First-principles data

crystal  space group  case  expt.  method  remark  result
cubic Au$_{4}$PdY  F$\bar{4}$3m, no. 216  -  -  SevenNet-0 (machine-learned potential)  -  average volume per atom 20 Å^3/atom
SbPS2Se2  P1  -  -  GW (G₀W₀@r2SCAN)  -  computed minimum vertical band gap 1.960 eV
monoclinic C$_{5}$H$_{4}$Cl$_{2}$OS$_{2}$  C2/c, no. 15  -  -  r2SCAN+D3(BJ)  -  m$_{e}$* 1.62 m_e
HfSc2Ga4  Immm  on the lattice of HfTi2Ga4  -  r2SCAN  -  mean density of states in a window of roughly ±0.2 eV centred on E$_{F}$ 0.755 states/eV per atom
tetragonal AsCsSb$_{2}$Zn$_{4}$  P4/mmm, no. 123  -  -  PET-OMat-S (machine-learned potential)  -  B$_{0}$ 25 GPa
tetragonal Ca$_{3}$Pt$_{4}$Y  I4/mmm, no. 139  uniaxial strain ∥ [001]: -0.75%  -  r2SCAN  -  average volume per atom 21 Å^3/atom
rhombohedral Pb$_{4}$Se$_{5}$Sn  R$\bar{3}$m, no. 166  -  -  PBEsol  -  average volume per atom 28 Å^3/atom
triclinic In$_{2}$Mg$_{3}$N$_{8}$P$_{2}$Zn  P1, no. 1  cell parameters taken from Mg$_{3}$ZnGa$_{2}$P$_{2}$N$_{8}$  -  HSE06  -  computed band gap 3.7 eV
orthorhombic BaIn$_{2}$Ir  Cmcm, no. 63  (001) in-plane biaxial strain of +1%  BaIn2Ir (Cmcm): a = 4.433, b = 11.513, c = 8.06 Å (diffraction, on the paper's own axes)  r2SCAN  -  lattice constant a 4.534 Å; b-axis length 11.76 Å; unit cell dimension c 7.976 Å; density ρ 8.737 g/cc; mean distance to the closest neighbouring atom 2.880 Å; minimum distance from In to its nearest neighbors 2.790 Å
orthorhombic GeMgSe$_{3}$  Pnma, no. 62  -  -  SG4  -  average volume per atom 21 Å^3/atom
rhombohedral Ga$_{4}$Pd$_{2}$Sc  R$\bar{3}$m, no. 166  -  -  rVV10  doubtful: it includes the strain energy of another functional's geometry  heat of formation -0.5 eV/atom
trigonal MgO$_{3}$Zn$_{2}$  P3m1, no. 156  -  MgO3Zn2 (alloy, P63mc): band gap = 3.99 eV (film, optical transmission)  DSH  -  computed minimum vertical band gap 4.454 eV
orthorhombic Fe$_{4}$MnNi$_{3}$  Pmmm, no. 47  -  -  PET-OMat-S (machine-learned potential)  -  G$_{VRH}$ 84.62 GPa; isotropic Young's modulus in the Voigt–Reuss–Hill (VRH) scheme 202.6 GPa; ν$_{VRH}$ 0.197; longitudinal sound speed in the polycrystalline material 5.147 km/s; S-wave velocity of the polycrystalline material 3.161 km/s; elastic-constant Debye temperature T$_{D}$ 465.1 K
InAu2Al2P5  C2221  -  -  optPBE-vdW  doubtful: it includes the strain energy of another functional's geometry  heat of formation -0.1 eV/atom
tetragonal CuGe$_{2}$PdSr  I$\bar{4}$m2, no. 119  -  -  LDA  doubtful: it includes the strain energy of another functional's geometry  heat of formation -0.6 eV/atom
orthorhombic Ca$_{3}$OSi  Pnma, no. 62  uniaxial strain ∥ [100]: -2.25%  unstrained Ca3OSi (Pnma): volume = 20.98 Å³/atom (diffraction)  PBEsol  -  average volume per atom 20 Å^3/atom